According to PBEsol, MgPb3ZnTe5 (space group Cm) has a computed minimum direct band gap of 0.510 eV.

According to MACE-MPA-0 (machine-learned potential), Sc<sub>2</sub>BiO<sub>4</sub>Br (space group P4/mmm) has a K<sub>0</sub> of 83 GPa.

According to PBEsol, wadsleyite (Mg<sub>2</sub>SiO<sub>4</sub>) (space group Imma) (+0.5% uniaxial strain along [001]) (remark: doubtful) has an orientationally averaged effective hole mass (harmonic average) of 2.323 m0.

At the LDA level, alpha-PbO (space group P4/nmm) shows an orientationally averaged effective hole mass (harmonic average) of 2.395 m0.

According to PBEsol, Ba<sub>2</sub>MnMoO<sub>6</sub> (barium manganese molybdenum oxide) (space group Fm-3m) has a largest on-site spin moment of 3.544 μB. Experiment gives Ba2MnMoO6 (Fm-3m) an ordered moment of 4.04 μB (cubic rock-salt-ordered double perovskite, powder, for Mn, neutron diffraction).

At the r²SCAN level, PbHf<sub>2</sub>SiO<sub>8</sub> (space group Pm) shows a formation energy per atom of -2.80 eV per atom.

According to PBEsol, a sheet of TiSn2SSe5 (remark: doubtful) has a workfunction of 5.72 eV.

At the PBE level, SrN<sub>2</sub> (strontium nitride) (space group I4/mmm) (remark: without LO-TO splitting) shows a highest optical phonon frequency at Γ of 1474 cm^-1.

According to rev-vdW-DF2, ReMo<sub>3</sub>SSe<sub>7</sub> (space group P3m1) has an electronic DOS in a window of about ±0.4 eV centered on the Fermi energy of 0.264 states/eV per atom.

According to PBEsol, TiNbSi4 (space group Amm2) has an atomic volume of 14.3 Å3/atom.

According to r²SCAN, B2 TiRu (space group Pm-3m) (-0.8% biaxial strain in the (001) plane) has an electronic DOS in a window of about ±0.2 eV centered on the Fermi energy of 0.225 states/eV per atom, a Fermi velocity averaged over the Fermi surface of 7.550 10⁵ m/s, a ΔE vs. the undeformed cell of 3.485 meV atom⁻¹ and a ⟨σ<sub>∥</sub>⟩ (tension positive) of -4.189 GPa.

According to HSEsol, MoSTe (space group R3m) (+2.4% biaxial strain in the (0001) plane) has a computed energy band gap of 0.68 eV.

According to PET-OMat-S (machine-learned potential), intermetallic TiW (space group Cmmm) (-1% biaxial strain in the (001) plane) has a ΔE vs. the undeformed cell of 2.241 meV atom⁻¹ and a ⟨σ<sub>∥</sub>⟩ (tension positive) of -2.300 GPa.

According to rSCAN, baddeleyite-type TiO<sub>2</sub> (space group P2<sub>1</sub>/c) (+3% biaxial strain in the (100) plane, other dimensions held) has a computed energy band gap of 2.65 eV. Measurements on unstrained TiO2 (phase not stated) find a band gap of 3.2 eV (bulk).

According to PET-OMat-S (machine-learned potential), CdSe (cadmium selenide) (space group Fm-3m) (+3.6% uniaxial strain along [111]) has an atomic volume of 24.1 Å3/atom. As measured, unstrained CdSe (P63mc) has a volume of 28.05 Å³/atom (diffraction).

According to LAK, AlB2-type CaSi<sub>2</sub> has an atomic volume of 20.2 Å3/atom. As measured, CaSi2 (P-3m1) has a volume of 22.25 Å³/atom (diffraction).

According to PET-OMAD-S (machine-learned potential), Hf<sub>2</sub>Zr<sub>3</sub>N<sub>5</sub> (hafnium zirconium nitride) (space group R-3m) has a formation energy per atom of -1.96 eV per atom.

According to PBE, TiV<sub>4</sub>Si<sub>3</sub> (titanium vanadium silicide) (space group I4/mcm) (-3% biaxial strain in the (001) plane) (remark: doubtful: the average over energy may be far from the value at the Fermi level itself, and can even change the other way) has an electronic DOS in a window of about ±0.4 eV centered on the Fermi energy of 0.868 states/eV per atom.

According to LDA, PtSiCSn (space group R3m) (at 8 GPa) has an atomic volume of 14.1 Å3/atom.

At the SevenNet-l3i5 (machine-learned potential) level, AgCuGeS<sub>3</sub> (space group Cm) (remark: without LO-TO splitting) shows a highest optical phonon frequency at Γ of 367 cm^-1.

According to r2SCAN+D3(BJ), MgSnO<sub>2</sub> (magnesium tin oxide) (space group P2<sub>1</sub>/m) (+2.4% shear strain between [001] and [010]) has a mean distance to the closest neighbouring atom of 2.022 angstrom, a min. Mg–1NN distance of 1.979 angstrom and a longest Mg–neighbour distance in the first coordination sphere of 2.006 angstrom.

According to rev-vdW-DF2, intermetallic InSn (space group Cmme) (at 1.5 GPa) has an atomic volume of 27.6 Å3/atom.

According to HSE06, CdZnSe<sub>2</sub> (cadmium zinc selenide) (space group P3m1) has a computed energy band gap of 1.82 eV. In the lab, CdZnSe2 (alloy, F-43m) shows a band gap of 2.1 eV (experimental value quoted from Adachi's 2009 compilation).

At the PBEsol level, La<sub>3</sub>Si<sub>2</sub>F (space group P-4m2) shows a formation energy per atom of -1.15 eV per atom.